orthorhombic CsVTeO$_6$ (Ima2, no. 46) by DFT (r2SCAN) → static dielectric constant 23.1
monoclinic Na$_4$Ti$_{11}$O$_{24}$ (C2/m, no. 12) by DFT (r2SCAN) → static dielectric constant 38.5
triclinic KNO (P-1, no. 2) by DFT (r2SCAN) → static dielectric constant 5.9
KAgO (I4/mmm) by DFT (r2SCAN) → static dielectric constant 5.9
orthorhombic NaN$_3$ (Pmmn, no. 59) by hybrid DFT (HSE06) → static dielectric constant 6.2 [observed: NaN3 (R-3m): static permittivity 6.4]
tetragonal RbOsReO$_8$ (I-4, no. 82) by DFT (r2SCAN) → static dielectric constant 4.4
CsLuMo2O8 (P-3m1) by DFT (r2SCAN) → static dielectric constant 6.6
monoclinic LuAlF$_6$ (C2/m, no. 12) by DFT (r2SCAN) → static dielectric constant 5.3
Ba(OH)F (Imm2) by r2SCAN+rVV10 → static dielectric constant 10.8
monoclinic BeThO$_3$ (P2$_1$, no. 4) by r2SCAN+rVV10 → static dielectric constant 18.0
BaIF (Pnma) by DFT (r2SCAN) → static dielectric constant 7.9 [observed: BaIF (P4/nmm): static permittivity 8.8]
trigonal Ce$_2$ZrO$_6$ (P-3m1, no. 164) by DFT (r2SCAN) → static dielectric constant 55.7
orthorhombic NaAuSe (Pnma, no. 62) by r2SCAN+rVV10 → static dielectric constant 9.6
triclinic Lu$_3$Al$_2$F$_{15}$ (P-1, no. 2) by DFT (r2SCAN) → static dielectric constant 6.1
titanite-type CaAlTaO$_5$ by DFT (r2SCAN) → static dielectric constant 27.3
tetragonal SrBrCl (P4/nmm, no. 129) by DFT (r2SCAN) → static dielectric constant 16.0